Calculated properties

## trigonal SnVS₃Se (P3m1)
PBE+D3(BJ) results
a-axis lattice constant: 3.503 Å
cell length c: 11.60 Å
volumetric mass density: 4.645 g/cm3
mean distance to the closest neighbouring atom: 2.488 Å

## monoclinic Nb₃AsP₂ (C2)
LAK results
remark: doubtful: it includes the strain energy of another functional's geometry
formation energy: -0.92 eV per atom

## Al4PAs3 (Pmm2), +1.5% biaxial strain in the (001) plane
GFN1-xTB (tight binding) results
mean atomic volume: 21.8 Å^3/atom

## dolomite (MgCaC₂O₆), -1.2% biaxial strain in the (0001) plane
PET-OMAD-S (machine-learned potential) results
mean atomic volume: 10.5 Å^3/atom
measured: unstrained MgCaC2O6 (R-3): volume 10.67 Å³/atom (297 K, diffraction)

## cubic Ga₂PdLi (Fm3̄m), at 15 GPa
MS2 results
N(E) within ~0.2 eV of EF: 0.216 states/eV per atom
mean Fermi speed: 10.79 10⁵ m/s

## hexagonal RuCo₂PdGe₂ (P6̄m2)
DFT (LDA) results
net magnetic moment μ: 0.00 μB per atom

## rhombohedral GaTe (R3m)
PBE+D3(BJ) results
mean atomic volume: 29.8 Å^3/atom
measured: GaTe (C2/m): volume 29.94 Å³/atom (diffraction)

## GaAl4P5 (Imm2), at 1.5 GPa
DFT-PBEsol results
maximum first-shell bond length around gallium: 2.349 Å
ΔV/V: -1.657 %

## trigonal NiCo₃Fe₂ (P3m1), +1.5% biaxial strain in the (11-20) plane
EAM (force field) results
elastic strain energy: 4.284 meV per atom
⟨σ∥⟩ (tension positive): 3.991 GPa

## trigonal ordered WS₀.₇₅Se₁.₂₅ (P3m1)
optB86b-vdW results
calculated min. direct gap: 1.081 eV

## monoclinic Ni₂Li₃SbO₆ (C2/m)
AM05 results
largest local magnetic moment (spin contribution): 1.516 μ_B
measured: ordered moment 1.62 μB (for Ni, low-temperature neutron powder diffraction)

## tetragonal Y₂Ba₃O₆ (I4/mmm)
MACE-MPA-0 (machine-learned potential) results
formation energy: -3.08 eV per atom

## rhombohedral KSbO₂ (R3̄m)
HSE06@PBE results
calculated band gap: 1.06 eV

## orthorhombic WNbO₄ (Cmmm), -0.75% uniaxial strain along [100]
PET-OMAD-S (machine-learned potential) results
elastic strain energy: 1.097 meV per atom
uniaxial stress (tension positive): -4.171 GPa

## bcc Li
DFT-PBE results
elastic stiffness coefficient c44: 11.07 GPa
Poisson's ratio (Voigt–Reuss–Hill average): 0.360
measured: C44 9.6 GPa (single crystal), Poisson's ratio 0.362

## rhombohedral BiSr₃NaO₆ (R3̄c), +2.4% uniaxial strain along [1-100]
MACE-MPA-0 (machine-learned potential) results
elastic strain energy: 2.413 meV per atom
uniaxial stress (tension positive): 1.989 GPa